Task: estimate the MACE-MPA-0+D3(BJ) (machine-learned potential) result for a two-dimensional (2D) nanosheet of InGaSSe.
Answer: E$_f$ -0.50 eV atom⁻¹

Task: estimate the SevenNet-l3i5 (machine-learned potential) result for GaInO3 (space group Cm).
Answer: E$_f$ -1.62 eV atom⁻¹

Task: estimate the PET-OMAD-S (machine-learned potential) result for monoclinic Ga$_2$AlInAs$_2$Sb$_2$ (space group Pm) (1/1 superlattice).
Answer: E$_f$ -0.20 eV atom⁻¹

Task: estimate the PBE result for tetragonal TaGa$_3$ (space group I4/mmm).
Answer: E$_f$ -0.16 eV atom⁻¹

Task: estimate the PBE result for Cs2CdPbCl6 (space group Fm-3m) (remark: doubtful: it includes the strain energy of another functional's geometry).
Answer: E$_f$ -1.66 eV atom⁻¹

Task: estimate the SevenNet-l3i5 (machine-learned potential) result for tetragonal ScNbRuFe (space group P4mm).
Answer: E$_f$ -0.32 eV atom⁻¹

Q: What does MACE-MPA-0 (machine-learned potential) give for trigonal Ga$_2$NAs (space group P3m1)?
A: The E$_f$ is -0.13 eV atom⁻¹.

Q: What does r2SCAN give for MgCdHgTe3 (space group Imm2)?
A: The E$_f$ is -0.60 eV atom⁻¹.

Task: estimate the PBE result for a two-dimensional (2D) nanosheet of NiBr$_2$ (nickel bromide) (remark: doubtful: it includes the strain energy of another functional's geometry).
Answer: E$_f$ -0.48 eV atom⁻¹

Task: estimate the optB88-vdW result for YTaO4 (space group I-4m2) (remark: doubtful: it includes the strain energy of another functional's geometry).
Answer: E$_f$ -3.50 eV atom⁻¹
Experiment gives YTaO4 (M' monoclinic, P2/c) a formation enthalpy of -2067 kJ/mol (powder, 298 K, oxide melt solution calorimetry with literature oxide enthalpies).

Task: estimate the PBE result for monoclinic HfNbVTiSi$_8$ (space group Cm) (1/1 superlattice) (remark: doubtful: it includes the strain energy of another functional's geometry).
Answer: E$_f$ -0.42 eV atom⁻¹

Task: estimate the MACE-MPA-0 (machine-learned potential) result for Ni3N (space group P6322).
Answer: E$_f$ 0.00 eV atom⁻¹

Q: What does PET-OMat-S (machine-learned potential) give for orthorhombic ZrSnS$_4$ (space group Cmmm)?
A: The E$_f$ is -0.83 eV atom⁻¹.

Task: estimate the PBE result for tetragonal Bi$_4$O$_4$TeS (space group P4/nmm) (2/2 superlattice).
Answer: E$_f$ -0.92 eV atom⁻¹

Task: estimate the PET-OMat-S (machine-learned potential) result for trigonal CoPdNi (space group P3m1).
Answer: E$_f$ 0.07 eV atom⁻¹

Task: estimate the r2SCAN result for trigonal Pd$_2$Cu$_2$InSnBi$_2$ (space group P3m1) (1/1 superlattice).
Answer: E$_f$ -0.17 eV atom⁻¹